[r2SCAN+rVV10] barium copper scandium telluride BaCuScTe3 (space group Cmcm, No. 63): net moment = 0.00 μB/atom
[r2SCAN+rVV10] ordered Mg0.5Zn0.5GaAlTeSe3 (space group P2, No. 3): energy of formation = -0.86 eV/atom
[r2SCAN+rVV10] MgCdZn2Se4 (space group I-42m): density = 4.90 g/cm³, energy above competing phases = 22 meV/atom, cohesive energy = 3.11 eV/atom
[HSE06+D3] W3SeS5 (space group Cmc21, No. 36): calculated least direct gap = 1.74 eV, calculated band gap with spin-orbit coupling = 1.17 eV, density = 8.52 g/cm³, energy above competing phases = 1 meV/atom
[HSE06 hybrid DFT] NaBiO3 (space group P-31c): calculated least direct gap = 2.73 eV, calculated band gap with spin-orbit coupling = 2.70 eV; vs observed: NaBiO3 (R-3): band gap = 2.53 eV
[r2SCAN meta-GGA] CsNa2Lu7O12 (space group C2/m): net moment = 0.00 μB/atom
[r2SCAN meta-GGA] Ca5Mg4Si4 (space group I4/m): density = 2.17 g/cm³, energy above competing phases = 59 meV/atom, cohesive energy = 3.19 eV/atom, states at Fermi level = 0.18 per eV per atom
[HSE06 hybrid DFT] Li3CuGa2Al2Ge8N16 (space group P1, No. 1): calculated least direct gap = 2.71 eV, calculated band gap with spin-orbit coupling = 2.68 eV
[r2SCAN+rVV10] (C3AsN3BrF7)(C3AsN3F8)3 (space group P1, No. 1), (1 0 1) slab: surface energy = 0.12 J/m2
[r2SCAN meta-GGA] iron platinum (FePt) (space group I41/amd, No. 141), (1 1 1) slab: surface energy = 1.96 J/m2
[DFT (PBEsol)] Li2Sc2Zr5N8 (space group P3m1): shear modulus = 145 GPa, Young's modulus = 350 GPa
[band alignment in G0W0 (on r2SCAN's bands)] BaBi2Te2O12 (space group P-3), (0001) surface: ionisation energy by G0W0 at the most stable face = 10.37 eV, electron affinity by G0W0 = 6.97 eV
[r2SCAN+rVV10] diyttrium carbide electride, (0001) slab: work function = 3.63 eV; vs observed: Y2C (R-3m): work function = 2.9 eV (polycrystal, photoelectron spectroscopy)
[rev-vdW-DF2] WBSe3 (space group R3m, No. 160): energy of formation = -0.39 eV/atom
[an optimally tuned hybrid (PBE-based, with a spin-orbit correction)] cesium copper hafnium selenide CsCuHfSe3 (space group Cmcm, No. 63): calculated excess of the least direct gap over the band gap, by the optimally tuned hybrid = 0.00 eV
[r2SCAN meta-GGA] La5Mg intermetallic (space group P4/mmm, No. 123): surface energy of the lowest termination of the easiest face = 0.62 J/m²
[HSE06 hybrid DFT] MnV2O3 (space group Cmcm): calculated least direct gap = 2.84 eV
[r2SCAN+rVV10] Ga3AsSe3 (space group Cm): bulk modulus = 47 GPa
[the study of adsorption in HSE06+D4 (starting from r2SCAN's structures)] BiCuBr4 (space group P-1), (001) surface: adsorption energy of CO by HSE06+D4 = -0.54 eV
[r2SCAN, quasi-harmonic to first order] copper zinc scandium oxide CuZn2ScO4 (space group P-3m1, No. 164): mean linear thermal expansion at 300 K by r2SCAN = 4.1 10⁻⁶/K, mean linear thermal expansion from 300 to 1000 K by r2SCAN = 5.6 10⁻⁶/K, mean Grüneisen parameter at 300 K by r2SCAN = 0.67, thermal pressure coefficient at 300 K by r2SCAN = 1.78 MPa/K
[HSE06 hybrid DFT] calcium magnesium oxide CaMg15O16 (space group Pmma, No. 51): calculated band gap = 6.36 eV
[HSE06 with independent particles] thallium strontium telluride Tl2SrTe2 (space group R-3m, No. 166), wavelength: 589: electronic permittivity by independent particles on HSE06's bands = 8.41
[r2SCAN meta-GGA] cesium ytterbium gallium selenide CsYbGaSe3 (space group Cmcm, No. 63), (0 1 0) slab: work function = 1.08 eV
[r2SCAN+rVV10] calcium indium nitride CaInN (space group P4/nmm, No. 129): bulk modulus = 80 GPa
[r2SCAN meta-GGA] Nb5Ge2P (space group I4/mcm, No. 140), face: (0 0 1): share of the equilibrium shape on {001} = 2 %
[DFT (PBEsol)] NaSr2Zr2Zn8 intermetallic (space group R3m, No. 160): shear modulus = 23 GPa, Young's modulus = 58 GPa
[r2SCAN meta-GGA] palladium indium boride Pd8InB (space group R-3, No. 148), (2-1-13) slab: work function = 4.92 eV
[DFT (PBEsol)] barium iridium arsenide BaIrAs2 (space group Cmcm, No. 63): net moment = 0.00 μB/atom
[r2SCAN meta-GGA] Sc2Zr5GeSe14 (space group P1, No. 1): volume = 25.9 Å³/atom
[r2SCAN+rVV10] cesium lithium tin sulfide CsLiSnS3 (space group P-1, No. 2): volume = 30.5 Å³/atom
[r2SCAN+rVV10] barium hexafluorostannate (BaSnF6) (space group R-3, No. 148): electrons' distance to the next band at their edge = 4.46 eV, holes' least distance to the next band, among the states near their edge = 0.00 eV, hole mass in the lightest direction = 9.06 mₑ, hole mass in the heaviest direction = 27.53 mₑ, distance from the holes' edge to the other spin's = 0.00 eV, holes' distance to the next band at their edge = 0.11 eV
[r2SCAN meta-GGA] CsCl-type LaIn (space group Pm-3m, No. 221): net moment = 0.00 μB/atom